formula & space group & case & experiment & functional & remark & result \\
\hline
Pt2 Si3(0001) surface & P63/mmc & 6.0 Å thick film & - & PW91 & - & electron work function 4.2 eV \\
O1 Sn1 & Pmn21 & isolated sheet, 4-layer stack & O1 Sn1 (P4/nmm): electron affinity 3.8 eV (printed film about 4 nm thick, UPS) & rVV10 & - & electron affinity (EA) 3.4 eV \\
Nb2 O5 & - & isolated sheet & - & GGA-PBE & - & valence band maximum below the vacuum level 9.3 eV \\
Bi1 Sb1 Te3 & R3m & isolated sheet, 1-layer-thick film & - & SevenNet-l3i5+D3(BJ) (machine-learned potential) & - & energy of cleavage 0.5 J/m² \\
V2 Zr1 & I41/amd & zirconium-site tantalum, 12.5% Ta-doped, under +2.4% (001) epitaxial strain & - & WC & - & electronic DOS in a window of about ±0.4 eV centered on the Fermi energy 1.719 states/eV per atom \\
monoclinic HfO2 & P21/c & (001) surface, 5.2 Å film & - & DFT-LDA & doubtful: it includes the strain energy of another functional's geometry & surface energy 1.7 J/m² \\
Al1 In1 P1 Sb1 & Pmm2 & - & - & GGA-PBEsol & - & a-axis lattice constant 4.203 angstrom; lattice parameter b 4.270 angstrom; lattice parameter c 6.011 angstrom \\
WMoSe2Te2 & P3m1 & Sb substituting for W (next to 6 Se), 16.7% Sb & - & r²SCAN+rVV10 & - & calculated energy of the lowest unoccupied state relative to the highest occupied state 0.000 eV \\
Ag1 Co1 & P-6m2 & - & - & EAM (force field) & - & shear modulus (VRH average) 45.85 GPa; Young's modulus (Voigt–Reuss–Hill average) 124.3 GPa; C11 225.9 GPa; C12 130.1 GPa; C13 95.94 GPa; C33 202.2 GPa \\
Cd2SeTe & P3m1 & - & - & HSE06@PBE & - & calculated electronic band gap 0.9 eV \\
rhombohedral perovskite BiAlO3 & - & - & a = 5.375, c = 13.391 Å (powder), density 8.201 g/cm³ (perovskite, from unit-cell volume) & GGA-PBEsol & - & a-axis lattice constant 5.363 angstrom; lattice parameter c 13.26 angstrom; ρ 8.565 g cm⁻³; mean nearest-neighbour distance 1.972 angstrom; average distance between Al and its 6 nearest neighbours 1.923 angstrom \\
Ge2 Ru2 Th1(1 0 0) surface & I4/mmm & 4.2 Å thick film & - & r²SCAN+D3(BJ)+SOC & doubtful: it includes the strain energy of another functional's geometry & surface energy 2.0 J/m² \\
Cd1 O1 & Fm-3m & - & - & DFT-LDA & - & shear modulus (VRH average) 65.33 GPa; Young's modulus (Voigt–Reuss–Hill average) 175.2 GPa; C11 298.5 GPa; C12 126.1 GPa; C44 54.20 GPa; ν_VRH 0.341 \\
orthorhombic SnSe & Pnma & isolated sheet, 1-layer-thick film & SnSe (orthorhombic (GeS-type, Pnma)): electron affinity 4.03 eV ((100) face, photoemission plus optical absorption) & optB88-vdW & - & electron affinity (EA) 3.5 eV \\
monoclinic wolframite ScNbO4(0 0 1) surface & - & 5.1 Å thick film & - & HSE & - & valence band maximum below the vacuum level 7.8 eV \\
Co2 Fe1 & P-3m1 & - & - & PET-OMat-S (machine-learned potential) & - & atomic volume 11 Å³ per atom \\